[GGA-PBEsol] B20 manganese monosilicide (P2_13), +0.5% biaxial strain in the (110) plane: density of states N(E) averaged over approximately EF ± 0.2 eV = 0.684 states/eV per atom, spin polarisation near the Fermi level = -37.07 %, largest local spin magnetic moment μ_spin = 0.958 Bohr magnetons, strain energy = 0.727 meV/atom, average in-plane stress (σxx + σyy)/2 (tensile > 0) = 2.316 GPa; vs measured: unstrained MnSi (B20, P213): ordered moment = 0.4 μB (for Mn, approximate, low-temperature helical phase)
[GGA-PBEsol] Mo5Co (C2/m): density of states N(E) averaged over approximately EF ± 0.2 eV = 0.917 states/eV per atom
[r²SCAN] Y5AuIn4 (P4/mmm): density of states N(E) averaged over approximately EF ± 0.2 eV = 0.590 states/eV per atom
[HSE] MnCr2GeSe6 (R3): density of states N(E) averaged over approximately EF ± 0.2 eV = 0.192 states/eV per atom, spin polarisation near the Fermi level = 18.99 %, largest local spin magnetic moment μ_spin = 4.395 Bohr magnetons
[TASK] γ′-TiCo3 (remark: doubtful): density of states N(E) averaged over approximately EF ± 0.2 eV = 0.787 states/eV per atom, mean Fermi speed = 2.943 10⁵ m/s, spin polarisation near the Fermi level = -91.19 %, largest local spin magnetic moment μ_spin = 1.292 Bohr magnetons
[SG4] Ba2HfBiO6 (P-1), -2.4% biaxial strain in the (010) plane: density of states N(E) averaged over approximately EF ± 0.2 eV = 0.243 states/eV per atom
[DFT-LDA] dihafnium nitride (Hf2N) (I4_1/amd): density of states N(E) averaged over approximately EF ± 0.2 eV = 0.406 states/eV per atom
[r²SCAN] Ta2Si (I4/mcm), -1.6% uniaxial strain along [100]: density of states N(E) averaged over approximately EF ± 0.2 eV = 0.496 states/eV per atom, strain energy = 3.298 meV/atom, applied uniaxial stress (σ > 0 for tension) = -4.064 GPa
[r²SCAN] NiAgCu2Al6 (P3m1): density of states N(E) averaged over approximately EF ± 0.2 eV = 0.260 states/eV per atom, arithmetic mean of the Voigt and Reuss shear moduli = 66.13 GPa, Hill Young's modulus EH = 167.5 GPa, C11 = 212.3 GPa, C12 = 84.51 GPa, C13 = 55.63 GPa
[r²SCAN] AuSnSb (F-43m) (remark: doubtful): density of states N(E) averaged over approximately EF ± 0.2 eV = 0.299 states/eV per atom
[r²SCAN] Sn3Ge2Si3 (P3m1): density of states N(E) averaged over approximately EF ± 0.2 eV = 0.147 states/eV per atom
[r²SCAN] FeCo7 (Pmmm): density of states N(E) averaged over approximately EF ± 0.2 eV = 0.628 states/eV per atom, spin polarisation near the Fermi level = -60.16 %, largest local spin magnetic moment μ_spin = 2.863 Bohr magnetons, energy difference ΔE with respect to the Fm-3m phase = 7.05 meV/atom
[r2SCAN+rVV10] MgZr3O (Cmcm): density of states N(E) averaged over approximately EF ± 0.2 eV = 0.553 states/eV per atom
[GGA-PBEsol] ScRhH6 (R-3m): density of states N(E) averaged over approximately EF ± 0.2 eV = 0.049 states/eV per atom, arithmetic mean of the Voigt and Reuss shear moduli = 43.86 GPa, Hill Young's modulus EH = 113.9 GPa, C11 = 171.3 GPa, C12 = 57.11 GPa, C13 = 60.43 GPa
[DFT-LDA] SrMoS3 (Pm-3m), at 1.5 GPa: density of states N(E) averaged over approximately EF ± 0.2 eV = 0.483 states/eV per atom
[BEEF-vdW] Sr2IrO4 (I4/mmm): density of states N(E) averaged over approximately EF ± 0.2 eV = 0.512 states/eV per atom, spin polarisation near the Fermi level = -11.45 %, largest local spin magnetic moment μ_spin = 0.338 Bohr magnetons; vs measured: Sr2IrO4 (tetragonal layered perovskite, I41/acd): ordered moment = 0.208 μB (single crystal, for Ir, 4 K, single-crystal neutron diffraction)
[r²SCAN] YHg2Ga2 (I4/mmm), on the lattice of YZn2Ga2: density of states N(E) averaged over approximately EF ± 0.2 eV = 0.240 states/eV per atom
[GGA-PBEsol] Nb4Ta3Mo2 (P-3m1), at 4 GPa (remark: doubtful): density of states N(E) averaged over approximately EF ± 0.2 eV = 0.956 states/eV per atom
[r²SCAN] Cs2LiVI6 (P-3m1): density of states N(E) averaged over approximately EF ± 0.2 eV = 0.546 states/eV per atom, spin polarisation near the Fermi level = 99.95 %, largest local spin magnetic moment μ_spin = 2.053 Bohr magnetons
[PBEsol+SOC] CrFe2Ni5 (I4/mmm) (remark: doubtful): density of states N(E) averaged over approximately EF ± 0.2 eV = 0.913 states/eV per atom, largest local spin magnetic moment μ_spin = 2.544 Bohr magnetons, maximum absolute site-resolved orbital moment m_orb = 0.058 Bohr magnetons
[AM05] layered perovskite Sr2RuO4 (I4/mmm), at 15 GPa: density of states N(E) averaged over approximately EF ± 0.2 eV = 0.427 states/eV per atom
[N12] VMnIrRh (Pmmm) (remark: doubtful): density of states N(E) averaged over approximately EF ± 0.2 eV = 0.877 states/eV per atom, mean Fermi speed = 4.095 10⁵ m/s, spin polarisation near the Fermi level = -28.80 %, largest local spin magnetic moment μ_spin = 1.993 Bohr magnetons
[HSE] Au4InSn2Sb (Pmm2): density of states N(E) averaged over approximately EF ± 0.2 eV = 0.351 states/eV per atom
[r²SCAN] ZrNi2Si2 (I4/mmm), +4.5% shear strain between [100] and [001]: density of states N(E) averaged over approximately EF ± 0.2 eV = 0.544 states/eV per atom, strain energy = 8.935 meV/atom, shear stress = 4.710 GPa